When PtAg2NiSi4 (Pm) is calculated with PBE, the near-Fermi-level density of states (DOS, window half-width ≈ 0.2 eV) is 0.311 states/eV per atom.

We ran LDA on C6 Cu1 (P6/mmm, hexagonal) and found that its near-Fermi-level density of states (DOS, window half-width ≈ 0.2 eV) is 0.224 states/eV per atom.

We ran r2SCAN+D3(BJ) on Mo1 Re1 Se4 (P-6m2, hexagonal) (at 3 GPa) and found that its near-Fermi-level density of states (DOS, window half-width ≈ 0.2 eV) is 0.571 states/eV per atom.

We ran r2SCAN on cubic double perovskite Sr2MnMoO6 and found that its near-Fermi-level density of states (DOS, window half-width ≈ 0.2 eV) is 0.325 states/eV per atom, its DOS spin polarization near EF is 9.05 % and its largest local magnetic moment (spin contribution) is 3.647 μ_B. Experiment gives Sr2MnMoO6 (P21/c) an ordered moment of 4.17 μB (for Mn, 1.8 K, neutron powder diffraction).

We ran r2SCAN on In3GaP4 (Cmmm) and found that its near-Fermi-level density of states (DOS, window half-width ≈ 0.2 eV) is 0.494 states/eV per atom.

We ran SCAN on B1 neodymium monosulfide (-2.4% uniaxial strain along [001]) and found that its near-Fermi-level density of states (DOS, window half-width ≈ 0.2 eV) is 1.123 states/eV per atom, its ⟨vF⟩ is 2.533 10⁵ m/s, its DOS spin polarization near EF is 74.78 % and its largest local magnetic moment (spin contribution) is 3.010 μ_B.

We ran PW91 on Mn1 S4 Sr2 (I4/mmm, tetragonal) and found that its near-Fermi-level density of states (DOS, window half-width ≈ 0.2 eV) is 0.404 states/eV per atom, its DOS spin polarization near EF is 35.48 % and its largest local magnetic moment (spin contribution) is 2.890 μ_B.

When a 2D sheet of Re1 Se4 Ti1 is calculated with MS2, the near-Fermi-level density of states (DOS, window half-width ≈ 0.2 eV) is 0.336 states/eV per atom.